Simulation summary

Q: What does WC give for ScInN2 [P4/mmm] (remark: without LO-TO splitting)?
A: The highest-frequency Γ mode without LO–TO splitting is 508 cm⁻¹.

In the lab, Mn4N (Pm-3m) shows a formation enthalpy of -30.3 kcal/mol, or -0.263 eV/atom (298 K).
Q: What does DFT-PBEsol give for Mn4N [Pm-3m] (remark: doubtful)?
A: The formation energy per atom is -0.22 eV per atom.

Task: estimate the DFT-r2SCAN result for TiNbCuAl5 [P4/mmm] (+2% biaxial strain in the (001) plane, other dimensions held).
Answer: N(E) within ~0.2 eV of EF 0.745 states/eV per atom, strain energy 11.70 meV/atom and mean in-plane stress (negative in compression) 5.850 GPa

Q: What does DFT-PBEsol give for V2CrTa3C6 [C2/m] (+1.6% biaxial strain in the (100) plane)?
A: The lattice parameter along the a axis is 9.859 Å, the b is 3.111 Å, the lattice constant c is 8.708 Å, the theoretical density is 10.55 g/cm^3, the nearest-neighbor distance averaged over all atoms is 2.131 Å and the shortest Cr–X distance (X in the first shell) is 2.105 Å.

Task: estimate the SevenNet-l3i5 (machine-learned potential) result for ScPb2SbO6 [P4/mmm] (P4/mmm order with 33% unlike pairs).
Answer: ΔE vs. Fm-3m order 69.46 meV/atom

Task: estimate the DFT (LDA) result for LuSi2NbO8 [I-4m2] (+1.5% biaxial strain in the (001) plane).
Answer: strain energy 5.868 meV/atom and mean in-plane stress (negative in compression) 5.770 GPa

Q: What does PBE0@PBE give for GaAl2P3 [Cm] (+4.5% uniaxial strain along [001], other dimensions held)?
A: The calculated band gap is 2.83 eV.

Task: estimate the DFT-PBE result for zeta-Mn2N [Pbcn].
Answer: volume per atom 9.8 Å³/atom

Q: What does LDA (VWN) give for HfVSe4 [P2/m]?
A: The net magnetic moment μ is 0.16 μ_B/atom.

Q: What does DFT-PBEsol give for ordered In0.75Ga0.25Te0.75Se0.25 [Immm]?
A: The volume per atom is 27.0 Å³/atom.

Task: estimate the PBE+D3(BJ) result for ordered TaWS2.5Se1.5 [Pm] (remark: doubtful).
Answer: N(E) within ~0.4 eV of EF 0.439 states/eV per atom

Task: estimate the DFT-PBE result for In2GeSnO7 [Cm] (remark: doubtful).
Answer: mh* (harmonic average over directions) 2.277 m₀

Q: What does DFT-PBE give for VZr4Ti3Si8 [Pm]?
A: The theoretical density is 5.024 g/cm^3, the nearest-neighbor distance averaged over all atoms is 2.537 Å, the lattice parameter along the a axis is 6.762 Å, the b is 3.727 Å, the lattice constant c is 10.28 Å and the β (conventional cell) is 90.26 degrees.

Task: estimate the PBE0 result for YLuO3 [R3c] (+0.75% uniaxial strain along [11-20]).
Answer: calculated smallest direct gap 6.742 eV

Task: estimate the HSE06@PBE result for K3AuH4O4 [Imm2].
Answer: calculated band gap 1.42 eV

Measurements on unstrained LaNi5 (P6/mmm) find a volume of 14.42 Å³/atom (diffraction).
Q: What does DFT-PBEsol give for CaCu5-type lanthanum pentanickel (-1% biaxial strain in the (0001) plane)?
A: The volume per atom is 13.5 Å³/atom.

Q: What does rev-vdW-DF2 give for ordered Sn0.5Ge0.5Se0.5Te0.5 [Pmn2_1]?
A: The volume per atom is 27.9 Å³/atom.

Task: estimate the DFT-PBE result for hexagonal zinc sulfide (-2.4% biaxial strain in the (0001) plane).
Answer: strain energy 11.30 meV/atom and mean in-plane stress (negative in compression) -3.714 GPa

Q: What does optB88-vdW give for BN [P-6m2]?
A: The lowest zone-centre optic mode frequency (negative when imaginary) is 54.74 cm⁻¹.

Q: What does SevenNet-0 (machine-learned potential) give for CuMo [P4/mmm]?
A: The volume per atom is 13.8 Å³/atom.

Task: estimate the DFT-PBEsol result for SiGe15 [P3m1] (+1% biaxial strain in the (0001) plane).
Answer: mean in-plane stress (negative in compression) 1.497 GPa

Q: What does DFT-r2SCAN give for ScV2SbO6 [R3]?
A: The largest on-site spin moment is 2.510 Bohr magnetons.

Task: estimate the MACE-MPA-0 (machine-learned potential) result for In3GaAl2N6 [Cm] (remark: without LO-TO splitting).
Answer: highest-frequency Γ mode without LO–TO splitting 695 cm⁻¹

Q: What does PET-OMat-S (machine-learned potential) give for CoCu [Imma]?
A: The B0 is 170 GPa.